When CoAs₆Te₂ (P6̄2m, #189) is calculated with r²SCAN (remark: without LO-TO splitting), the maximum zone-center phonon frequency (no LO-TO splitting) is 175 cm^-1.
We ran PET-OMat-S (machine-learned potential) on HfTa3NbC5 (Imm2) (-1.5% biaxial strain in the (001) plane) and found that its strain energy is 9.575 meV per atom and its mean in-plane stress σ_∥ (positive = tensile) is -9.106 GPa.
When MgRuSn₄ (I4/mcm, #140) (-2.4% equibiaxial strain in (001)) is calculated with GGA-PBE, the atomic volume is 21.5 A^3/atom. Experiment gives unstrained MgRuSn4 (I4/mcm) a volume of 21.21 Å³/atom (diffraction).
We ran HSE on MgScYO₄ (Aem2, #39) and found that its calculated E_gap is 5.25 eV.
When ordered GaSe₀.₇₅S₀.₂₅ (P3m1, #156) (-1.5% equibiaxial strain in (0001)) is calculated with r²SCAN+D3(BJ), the atomic volume is 23.2 A^3/atom.
When CoNi₃Si₈ (Cmmm, #65) is calculated with GGA-PBE, the N(E) within ~0.4 eV of E_F is 0.190 states/eV per atom.
We ran LAK on ordered Sn₀.₅Ge₀.₅N (P2₁/c, #14) and found that its calculated minimum direct energy gap is 1.959 eV.
We ran GLLB-SC on ordered Ga₀.₈₇₅Al₀.₁₂₅N (Cm, #8) (-1.5% uniaxial strain parallel to [010]) and found that its average electron effective mass is 0.20 mₑ.
We ran GGA-PBEsol on NiAlF5 (C2/m) (-1.6% biaxial strain in the (001) plane) (remark: doubtful) and found that its strain energy is 6.470 meV per atom.
We ran GGA-PBEsol on InSc₂N₃ (Cmcm, #63) and found that its hole eff. mass (directional harmonic avg.) is 0.432 mₑ.
We ran GGA-PBE on AgHg₂InSe₄ (Cm, #8) and found that its ⟨d_NN⟩ (Hg site, 4-fold coordination) is 2.710 Å.
We ran GGA-PBEsol on PdZnP₄ (Pc, #7) (uniaxially strained by -3% along [001], zero transverse strain) and found that its hole eff. mass (directional harmonic avg.) is 0.541 mₑ, its strain energy is 9.016 meV per atom and its σ_uniaxial (tensile > 0) is -5.766 GPa.